DFT results

Formula, Symmetry, System, Functional, Mean atomic volume [A^3/atom], measured
NbTa2, Fd-3m, -, r2SCAN, 18.8, -
Cd3In3P3SeS2, Cm, -, HSE06, 26.1, -
Sc6In4AlGa, I4/mmm, -, HSE06, 21.2, -
AsS2, P21, -, rVV10, 23.1, -
Cu2Si, Fm-3m, -, LDA, 13.2, -
Co2Si, P-62m, -, HSE06, 11.2, Co2Si (Pnma): volume 10.89 Å³/atom (diffraction)
ordered CdS0.25Se0.75, Pm, -, r2SCAN, 28.0, -
tetragonal LaVO4, I41/amd, -, PET-MAD-S 1.6+D3(BJ) (machine-learned potential), 15.0, LaVO4 (P21/c): volume 13.91 Å³/atom (diffraction)
ordered Ga0.2Al0.8N, I-4, -, SevenNet-l3i5 (machine-learned potential), 10.8, -
In2Al2Te5S, Cm, -, HSE06+D3(BJ), 29.5, -
Mg4ZnO5, I4/m, +1.5% biaxial strain in the (100) plane, LDA, 9.4, -
ScCu2Al3, P6/mmm, -, PET-OMat-S (machine-learned potential), 15.9, -
LuAlCO, P63mc, -, SCAN, 12.6, -
Ga3AlAs2Sb2, Pmm2, -0.8% biaxial strain in the (100) plane, HSE06, 25.6, -
MgV4GaC2, P-6m2, -, N12, 12.2, -
Ru3CuAl2, P3m1, -, r²SCAN+SOC, 13.7, -
NiAu2In4, R-3m, -, r²SCAN+rVV10, 21.0, -
La4N2O3, C2/m, -, r2SCAN, 19.4, -
InGaAlBN4, I-4, -, PET-OMAD-S (machine-learned potential), 10.4, -
BaSrHf3O8, Cm, -, HSE06, 15.8, -
Al5P3NSb, R3m, -, SevenNet-0 (machine-learned potential), 19.9, -
CaPbF4, P4/mmm, -, LDA, 14.4, -
Nb2PtNi, I4/mmm, -, N12, 15.0, -
scheelite LaNbO4, -, -0.8% biaxial strain in the (001) plane, r²SCAN+SOC, 14.0, unstrained LaNbO4 (C2/c): volume 13.95 Å³/atom (diffraction)
ZrPtCoZn, I-4m2, -, PBEsol, 14.9, -
Ir3Cu, P4/mmm, -, r²SCAN+SOC, 13.6, -
ottemannite Sn2S3, -, -1.5% biaxial strain in the (001) plane, r²SCAN+rVV10, 23.4, unstrained Sn2S3 (Pnma): volume 23.34 Å³/atom (diffraction)
A-type Y2O3, P-3m1, -, rVV10, 13.9, "Y2O3 (Ia-3): volume 15.07 Å³/atom (298 K, diffraction)"
CuAgSn, P4/nmm, -, r²SCAN+rVV10, 19.3, -
MgHgZn2Se4, P-4m2, -, HISS, 25.0, -
In3Ga2P4As, Imm2, -1% biaxial strain in the (001) plane, r²SCAN-L, 23.8, -
PbHfO3, R3m, -, SCAN, 14.1, PbHfO3 (Pbam): volume 14.12 Å³/atom (diffraction)